GGA-PBE run on La₆AlSn (P4/mmm, No. 123) finished: near-Fermi-level density of states (DOS, window half-width ≈ 0.2 eV) = 1.415 states/eV per atom, Voigt–Reuss–Hill shear modulus = 23.02 GPa, VRH Young's modulus = 58.56 GPa, C11 = 63.16 GPa, C12 = 32.43 GPa, C13 = 32.65 GPa
Stillinger-Weber (force field) run on CdZnTe₂ (Pmc2₁, No. 26) finished: compression modulus = 47 GPa
rev-vdW-DF2 run on TaPtSe₄ (P2/m, No. 10) finished: V/N = 22.9 Å3/atom
PBE+D3(BJ) run on WMo₃S₈ (Imm2, No. 44), -1.5% biaxial strain in the (010) plane finished: calculated min. direct gap = 1.402 eV
DFT-LDA run on BaBi₂ (Cmcm, No. 63) finished: near-Fermi-level density of states (DOS, window half-width ≈ 0.2 eV) = 0.370 states/eV per atom
GGA-PBEsol run on NiCu7 (C2/m) finished: min. Cu–1NN distance = 2.503 angstrom, distance from copper to the furthest atom in its first coordination sphere = 2.540 angstrom
PET-OMat-S (machine-learned potential) run on Cs₂AgCrCl₆ (P-3m1, No. 164), +2% uniaxial strain along [11-20] finished: strain energy = 0.586 meV atom⁻¹, uniaxial stress (tension positive) = 0.293 GPa
GGA-PBEsol run on PtNiAs (P4/nmm, No. 129), on the lattice of RhNiAs finished: near-Fermi-level density of states (DOS, window half-width ≈ 0.2 eV) = 0.607 states/eV per atom
PBE0@PBE run on Zn₂SSe (P3m1, No. 156) finished: calculated bandgap energy = 3.06 eV
GGA-PBEsol run on TaNb₃P₄ (Pmmm, No. 47) finished: V/N = 15.8 Å3/atom
GGA-PBEsol run on Co₂NI (P-4m2, No. 115) (remark: without LO-TO splitting) finished: top zone-centre optical mode = 606 1/cm
GGA-PBEsol run on Au₂S (Pn-3m, No. 224), at 6 GPa (remark: doubtful) finished: V/N = 22.9 Å3/atom [lab value: Au2S (Pn-3m) at ambient pressure: volume 21.09 Å³/atom (diffraction)]
MS2 run on Ti₂TaVSi₄ (Pmm2, No. 25) finished: near-Fermi-level density of states (DOS, window half-width ≈ 0.2 eV) = 0.563 states/eV per atom
rev-vdW-DF2 run on NbMoS2Se2 (P-6m2) finished: ΔEf = -0.95 eV/atom
GGA-PBE run on ReWS₄ (P-6m2, No. 187), on the lattice of TaWS4 finished: near-Fermi-level density of states (DOS, window half-width ≈ 0.2 eV) = 0.480 states/eV per atom, spin polarisation of the electronic states near the Fermi level = 17.89 %, largest single-site spin moment (m_max) = 0.415 μB
GGA-PBEsol run on Sr₂GaTaO₆ (P4/mcc, No. 124) finished: V/N = 12.3 Å3/atom [lab value: Sr2GaTaO6 (I4/m): volume 12.27 Å³/atom (298 K, diffraction)]
DFT-LDA run on GeInSbTe₄, free-standing 2D crystal, on the lattice of GeBiSbTe4 finished: calculated bandgap energy = 0.38 eV
r²SCAN+rVV10 run on Cd₂HfZrO₆ (P4/mmm, No. 123) (remark: doubtful) finished: near-Fermi-level density of states (DOS, window half-width ≈ 0.2 eV) = 0.037 states/eV per atom
GGA-PBEsol run on WMoTe₄, free-standing 2D crystal, -2% biaxial strain in its plane finished: E_vac − E_VBM = 4.77 eV
r²SCAN run on PdBi (P63/mmc) finished: V/N = 22.7 Å3/atom [lab value: volume 22.04 Å³/atom (diffraction)]
WC run on CoAg₂NiAl₄ (I4mm, No. 107) finished: near-Fermi-level density of states (DOS, window half-width ≈ 0.2 eV) = 0.326 states/eV per atom
GGA-PBE run on Pb₂ZrTiO₆ (P4/mmm, No. 123) finished: ΔEf = -2.37 eV/atom
GFN1-xTB (tight binding) run on CoNi₃Si₄ (Pm, No. 6) finished: V/N = 13.3 Å3/atom
GGA-PBE run on Ti₃Co₃GeSi₂ (P-62m, No. 189) finished: cell length a = 6.046 angstrom, lattice parameter c = 3.773 angstrom, calculated density = 6.245 g/cm3, mean nearest-neighbor separation = 2.418 angstrom